Measurements on Li2O (Fm-3m) find a band gap of 8.0 eV. DD-RSH-CAM gives antifluorite lithia a theoretical band gap of 8.87 eV. Measurements on MoC (NaCl type, Fm-3m) at ambient pressure find a band gap of 0 eV (a metal, no gap). LDA predicts that gamma'-molybdenum monocarbide (space group P63/mmc) (at 12 GPa) has a theoretical band gap of 0.00 eV. rVV10 predicts that ZrPbS3Se (space group Cmc21) has a theoretical band gap of 0.88 eV. LDA predicts that Cs2Pd3Se4 (space group Fmmm) has a theoretical band gap of 0.95 eV. GW (G0W0 from HSE06) predicts that Zn4SSe2Te (space group Cm) has a theoretical band gap of 2.53 eV. Experimentally, Sc2S3 (Fddd) at ambient pressure has a band gap of 2.8 eV. r2SCAN gives scandium sesquisulfide (Sc2S3) (space group R-3) (at 2 GPa) a theoretical band gap of 1.74 eV. vdW-DF-cx predicts that SbRuO3 (space group R3c) (on the lattice of SbCrO3) has a theoretical band gap of 0.00 eV. PBEsol predicts that Ti2Mo2CN3 (space group Imm2) has a theoretical band gap of 0.00 eV. HSE06 predicts that Sr2ScAgF8 (space group I4/mmm) has a theoretical band gap of 5.29 eV. HSE06 gives MnRh2Ga (space group Fm-3m) (-1.5% uniaxial strain along [001]) a theoretical band gap of 0.00 eV. PBEsol predicts that YMo5 (space group P4/mmm) (on the lattice of ScMo5) has a theoretical band gap of 0.00 eV. Experiment gives WSSe (P3m1) an optical gap of 1.9 eV (film, 1 layer, 0 K, photoluminescence). HSE06+D3(BJ) gives WSSe (space group P-3m1) (-1.6% biaxial strain in the (0001) plane) a theoretical band gap of 1.43 eV. r2SCAN gives CaScAu2Ga2 (space group P-3m1) (at 4 GPa) a theoretical band gap of 0.00 eV. BEEF-vdW gives In7P4Sb3 (space group R3m) a theoretical band gap of 0.00 eV. mBEEF gives Ir4P4TeSe3 (space group R3) (on the lattice of Ir4As4TeSe3) a theoretical band gap of 1.55 eV. r2SCAN predicts that TiWSi (space group I4mm) has a theoretical band gap of 0.00 eV. HSE06 predicts that Pb4S3Te (space group C2/m) has a theoretical band gap of 0.99 eV. Measurements on AgInTe2 (chalcopyrite, I-42d) at ambient pressure find a band gap of 0.96 eV. r2SCAN predicts that silver indium telluride (AgInTe2) (space group I-42d) (at 1 GPa) has a theoretical band gap of 0.60 eV. DD-r²SCANH predicts that Zn2Cd2SeS3 (space group P1) has a theoretical band gap of 2.61 eV. HSE06 predicts that InAl2N3 (space group P-3m1) (+1.6% uniaxial strain along [11-20], other dimensions held) has a theoretical band gap of 3.64 eV. PBEsol gives Rb4SSe (space group P4/mmm) (+1% biaxial strain in the (001) plane, other dimensions held) a theoretical band gap of 1.83 eV. When In0.8Ga0.2As (alloy, zinc blende, F-43m) is measured, the band gap is 0.52 eV (film, 300 K, photoluminescence). HSE06 predicts that In4GaAs5 (space group Imm2) has a theoretical band gap of 0.43 eV. WC predicts that Ga2Al2As3Bi (space group Fmm2) has a theoretical band gap of 0.29 eV. r2SCAN gives WMo4C5 (space group P-6m2) a theoretical band gap of 0.00 eV.